Y5Co2Pt [Fmmm], Ni substituting for Co, 1 in 8; BLYP; N(E) within ~0.4 eV of EF: 0.957 states/eV per atom
Ba2InO4(100) surface [I4/mmm, No. 139], 10.5 Å slab; PBEsol; N(E) within ~0.2 eV of EF: 1.212 states/eV per atom
CsZn4As3 [P4/mmm, No. 123], neutral As monovacancy (V_As) (4-fold site), 32-atom supercell; PBEsol; N(E) within ~0.4 eV of EF: 0.145 states/eV per atom
Ni3Cu4(001) surface [C2/m, No. 12], 15.6 Å slab; PBEsol; calculated bandgap energy: 0.0 eV
AuIn2 [I4/mcm]; HSE06; calculated bandgap energy: 0.0 eV; vs measured: AuIn2 (Fm-3m): band gap 0 eV (a metal, no gap)
ZrAuZn2, slab model of the (110) surface, about 9 Å thick, with silver in place of the outermost zinc; PBEsol; WF: 4.4 eV
KICl2 [R-3m, No. 166], Te-for-I substitution (Te_I), substitution level 1/7; rVV10; total spin magnetic moment of the cell: 1 Bohr magnetons; max. atomic spin moment ms: 0.413 Bohr magnetons
CsRbPdH4 [I-4m2, No. 119]; r²SCAN; θD^el: 147.9 K
HfWTi2O8 [Cmmm, No. 65]; PBEsol; N(E) within ~0.4 eV of EF: 0.528 states/eV per atom
La5PAs4 [Immm], (100) surface, 8.6 Å film; PBEsol; average nearest-neighbor distance: 2.891 angstrom; distance between the top and bottom atomic planes of the slab: 6.307 angstrom; shortest nearest-neighbor distance: 2.831 angstrom
BeCdGe2P4 [I-4], Ag substituting for Cd, 1 in 5; LDA (remark: doubtful: it includes the strain energy of another functional's geometry); ΔE_sub: 0.9 eV
Ta3W2Mo2P7 [P3m1, No. 156], neutral P monovacancy (V_P) (site 1 of 7), 42-atom supercell; r²SCAN; N(E) within ~0.4 eV of EF: 0.411 states/eV per atom
A15 Nb3Pt [Pm-3n]; r²SCAN; N(E) within ~0.4 eV of EF: 1.064 states/eV per atom
CaAu2Zn5(100) surface [Immm, No. 71], 9.5 Å slab; vdW-DF3-opt2; WF: 4.1 eV
Pt5Cu3 [P1, No. 1], Pd-for-Pt substitution (Pd_Pt) (site 4 of 5), substitution level 1/15; r²SCAN; ΔE_sub: 0.0 eV
wurtzite-derived MnGeN2, Al-for-Ge substitution (Al_Ge), substitution level 1/8; r²SCAN (remark: doubtful); total spin magnetic moment of the cell: 0.001 Bohr magnetons; max. atomic spin moment ms: 3.977 Bohr magnetons
HgZnSe2 [Pmn2_1, No. 31]; PET-MAD-S 1.6 (machine-learned potential); volume: 26 Å^3/atom
HfZr2S3Te3 [P1], Cl substituting for S (next to 2 Hf and 1 Zr), 1 in 12; MS1; N(E) within ~0.4 eV of EF: 0.237 states/eV per atom
NaLi2AcP2 [P-3m1, No. 164], neutral Li monovacancy (V_Li), 54-site supercell, all Δμ = 0 relative to the elemental phases; rev-vdW-DF2 (remark: doubtful: it includes the strain energy of another functional's geometry); E_form: 1.7 eV
Fr2ScInCl6 [Fm-3m], (110) surface, 11.6 Å film; HSEsol; calculated direct band gap: 3.470 eV
rutile-type IrO2, Co-for-Ir substitution (Co_Ir), Co doping level: 25%; r²SCAN; N(E) within ~0.4 eV of EF: 0.455 states/eV per atom
BaTeO4 [P21/c]; HSE06; lattice parameter a: 5.965 angstrom; lattice constant b: 5.058 angstrom; c-axis lattice parameter: 14.72 angstrom; vs measured: a = 5.908, b = 5.019 Å (single crystal, 295 K, single-crystal X-ray diffraction, on the paper's own axes)
CaMgBi [I4/mmm], (100) surface, 4.5 Å film; v2-sregTM; VBM depth below vacuum: 3.6 eV
Pt2Ag3, slab model of the (110) surface, thickness ≈ 9 Å, indexed as {210} in the underlying cubic cell; PBEsol; WF: 4.8 eV
BaCa2Ti2H14 [I4/mmm, No. 139], neutral Ti monovacancy (V_Ti), 38-atom supercell; HSE06; calculated largest gap near EF: 2.729 eV; calculated occupied-unoccupied gap: 2.729 eV
NbPtCu, slab model of the (11-20) surface, about 9 Å thick, with lithium in place of the outermost copper; HSE06; WF: 4.4 eV
La5Ga4Al(101) surface [P4/mmm, No. 123], 7.3 Å slab; HSE06 (remark: doubtful: it includes the strain energy of another functional's geometry); surface energy: 1.0 J m⁻²
Pb3SeTe2(100) surface [P4/nmm, No. 129], 11.3 Å slab; r²SCAN; electron affinity (EA): 4.0 eV
Nb3Hg2 [I4/mmm]; HSE06; volume: 19 Å^3/atom
Ti3Pd3Ge2Si [P-62m]; r²SCAN; ΔEf: -0.8 eV per atom
Au5CuSn6 [P-31m]; MACE-MPA-0 (machine-learned potential); volume: 23 Å^3/atom
Ag2TeI6 [P-31m, No. 162], ultrathin sheet, 1L; r2SCAN+D3(BJ); electron affinity (EA): 4.3 eV